Calculations on Hf5Mn4Ru (P4/mmm) with MACE-MPA-0 (machine-learned potential) yield a GH of 81.87 GPa, an E_VRH of 205.5 GPa, an elastic stiffness c11 of 272.9 GPa, an elastic stiffness c12 of 75.54 GPa, an elastic stiffness c13 of 74.62 GPa and an elastic stiffness c33 of 263.8 GPa.

With DFT (PBEsol), we obtain for SrBiPO6 (P312) a GH of 47.94 GPa, an E_VRH of 124.8 GPa, an elastic stiffness c11 of 232.9 GPa, an elastic stiffness c12 of 120.3 GPa and an elastic stiffness c13 of 52.04 GPa.

Calculations on InTlF6 (R-3) with DFT (PBEsol) yield a GH of 15.99 GPa, an E_VRH of 36.38 GPa, an elastic stiffness c11 of 31.48 GPa, an elastic stiffness c12 of -3.74 GPa and an elastic stiffness c13 of 19.19 GPa.

With DFT (PBEsol), we obtain for Sr2PdH4 (I4/mmm) (on the lattice of Ca2PdH4) a GH of 36.61 GPa, an E_VRH of 96.19 GPa, an elastic stiffness c11 of 135.0 GPa, an elastic stiffness c12 of 67.71 GPa and an elastic stiffness c13 of 62.54 GPa.

Calculations on La2Cd6SiGe (Amm2) with PET-OMat-S (machine-learned potential) yield a GH of 31.96 GPa, an E_VRH of 81.35 GPa, a VRH Poisson's ratio of 0.273, a longitudinal acoustic velocity (polycrystalline average) of 3.766 km s⁻¹, a S-wave velocity of the polycrystalline material of 2.106 km s⁻¹ and a Debye temperature derived from elastic moduli of 241.1 K.

Calculations on CoNi5 (Cmmm) with MEAM (force field) yield a GH of 93.20 GPa, an E_VRH of 240.8 GPa, a VRH Poisson's ratio of 0.292, a longitudinal acoustic velocity (polycrystalline average) of 5.972 km s⁻¹, a S-wave velocity of the polycrystalline material of 3.237 km s⁻¹ and a Debye temperature derived from elastic moduli of 484.1 K.

With PET-OMAD-S (machine-learned potential), we obtain for Ga4Al3N7 (R3m) a GH of 163.7 GPa, an E_VRH of 401.6 GPa, an elastic stiffness c11 of 513.3 GPa, an elastic stiffness c12 of 125.8 GPa, an elastic stiffness c13 of 90.29 GPa and an elastic stiffness c33 of 566.1 GPa.

Calculations on CsScTe2 (P63/mmc) (on the lattice of RbScTe2) with SevenNet-0 (machine-learned potential) yield a GH of 13.86 GPa, an E_VRH of 36.58 GPa, an elastic stiffness c11 of 45.43 GPa, an elastic stiffness c12 of 21.76 GPa, an elastic stiffness c13 of 28.09 GPa and an elastic stiffness c33 of 64.57 GPa.

With PET-MAD-S 1.6 (machine-learned potential), we obtain for YHg2Al2 (I4/mmm) a GH of 28.58 GPa, an E_VRH of 77.50 GPa, an elastic stiffness c11 of 124.9 GPa, an elastic stiffness c12 of 59.62 GPa, an elastic stiffness c13 of 76.80 GPa and an elastic stiffness c33 of 136.9 GPa.

With r2SCAN meta-GGA, we obtain for K3ClBr2 (P-3m1) a GH of 9.19 GPa, an E_VRH of 23.34 GPa, an elastic stiffness c11 of 28.50 GPa, an elastic stiffness c12 of 9.09 GPa and an elastic stiffness c13 of 13.07 GPa.

With EAM (force field), we obtain for Ti5Co4Pt (P4/mmm) (remark: doubtful: it relaxed to a cell whose proportions differ from the given one's by over 8%) a GH of 40.71 GPa, an E_VRH of 111.6 GPa, an elastic stiffness c11 of 186.5 GPa, an elastic stiffness c12 of 99.88 GPa, an elastic stiffness c13 of 141.2 GPa and an elastic stiffness c33 of 162.6 GPa.

With MACE-MPA-0 (machine-learned potential), we obtain for cadmium orthogermanate (Cd2GeO4) (I-42d) a GH of 13.01 GPa, an E_VRH of 36.94 GPa, an elastic stiffness c11 of 97.19 GPa, an elastic stiffness c12 of 70.91 GPa, an elastic stiffness c13 of 63.11 GPa and an elastic stiffness c33 of 97.76 GPa.

Calculations on BaHfSe3 (I4/mcm) with PET-MAD-S 1.6 (machine-learned potential) yield a GH of 31.06 GPa, an E_VRH of 80.28 GPa, an elastic stiffness c11 of 97.76 GPa, an elastic stiffness c12 of 41.84 GPa, an elastic stiffness c13 of 44.08 GPa and an elastic stiffness c33 of 128.9 GPa.

With PET-MAD-S 1.6+D3(BJ) (machine-learned potential), we obtain for ZnSnCl6 (P3) a GH of 10.65 GPa, an E_VRH of 28.11 GPa, a maximum zone-centre phonon frequency ω_max of the modelled cell of 370.1 1/cm, a ΔE relative to the R-3 configuration of 12.33 meV per atom, a VRH Poisson's ratio of 0.320 and a longitudinal acoustic velocity (polycrystalline average) of 3.380 km s⁻¹.

Calculations on Mg4ZnS5 (R3m) (on the lattice of Mg4ZnSe5) with DFT (PBEsol) yield a GH of 21.22 GPa, an E_VRH of 51.78 GPa, an elastic stiffness c11 of 62.85 GPa, an elastic stiffness c12 of 17.25 GPa and an elastic stiffness c13 of 11.80 GPa.

Calculations on YVO4 (I41/amd) with MACE-MPA-0 (machine-learned potential) yield a GH of 47.39 GPa, an E_VRH of 127.0 GPa, an elastic stiffness c11 of 220.7 GPa, an elastic stiffness c12 of 55.13 GPa, an elastic stiffness c13 of 90.53 GPa and an elastic stiffness c33 of 299.2 GPa. In the lab, YVO4 (I41/amd) shows a Young's modulus of 133 GPa, a C11 of 244.5 GPa (zircon, 300 K, ultrasonic), a C12 of 48.9 GPa, a C13 of 81.2 GPa and a C33 of 313.7 GPa (zircon, 300 K, ultrasonic).

Calculations on Ca3Au2AgTl3 (P-62m) with PET-OMAD-S (machine-learned potential) yield a GH of 20.49 GPa, an E_VRH of 54.16 GPa, an elastic stiffness c11 of 88.79 GPa, an elastic stiffness c12 of 40.32 GPa, an elastic stiffness c13 of 43.83 GPa and an elastic stiffness c33 of 48.78 GPa.

Calculations on MnCu5 (Cmmm) with PET-OMat-S (machine-learned potential) yield a GH of 48.45 GPa, an E_VRH of 129.3 GPa, a VRH Poisson's ratio of 0.335, a longitudinal acoustic velocity (polycrystalline average) of 4.801 km s⁻¹, a S-wave velocity of the polycrystalline material of 2.394 km s⁻¹ and a Debye temperature derived from elastic moduli of 347.4 K.

Calculations on TiWCo5Pt (Pmm2) with PET-OMat-S (machine-learned potential) yield a GH of 127.4 GPa, an E_VRH of 318.9 GPa, a VRH Poisson's ratio of 0.252, a longitudinal acoustic velocity (polycrystalline average) of 5.594 km s⁻¹, a S-wave velocity of the polycrystalline material of 3.220 km s⁻¹ and a Debye temperature derived from elastic moduli of 462.6 K.

Calculations on Cu2Sb2O2SSe (P4mm) with MACE-MPA-0+D3(BJ) (machine-learned potential) yield a GH of 36.79 GPa, an E_VRH of 97.63 GPa, an elastic stiffness c11 of 143.6 GPa, an elastic stiffness c12 of 89.44 GPa, an elastic stiffness c13 of 71.07 GPa and an elastic stiffness c33 of 110.9 GPa.

With MACE-MPA-0 (machine-learned potential), we obtain for HgScAu (P-62m) a GH of 21.11 GPa, an E_VRH of 58.01 GPa, an elastic stiffness c11 of 125.4 GPa, an elastic stiffness c12 of 84.06 GPa, an elastic stiffness c13 of 62.59 GPa and an elastic stiffness c33 of 72.55 GPa.

Calculations on KTaO2 (P63/mmc) with r2SCAN meta-GGA yield a GH of 103.8 GPa, an E_VRH of 256.8 GPa, an elastic stiffness c11 of 351.1 GPa, an elastic stiffness c12 of 110.7 GPa and an elastic stiffness c13 of 60.27 GPa.

With PET-MAD-S 1.6 (machine-learned potential), we obtain for Ge2SnSSe2 (P-3m1) a GH of 33.76 GPa, an E_VRH of 84.60 GPa, an elastic stiffness c11 of 98.47 GPa, an elastic stiffness c12 of 28.78 GPa, an elastic stiffness c13 of 43.20 GPa and an elastic stiffness c33 of 86.79 GPa.

With PET-OMat-S (machine-learned potential), we obtain for Cd3AsCl3 (Pm) a GH of 6.38 GPa, an E_VRH of 16.64 GPa, a VRH Poisson's ratio of 0.304, a longitudinal acoustic velocity (polycrystalline average) of 2.491 km s⁻¹, a S-wave velocity of the polycrystalline material of 1.322 km s⁻¹ and a Debye temperature derived from elastic moduli of 136.2 K.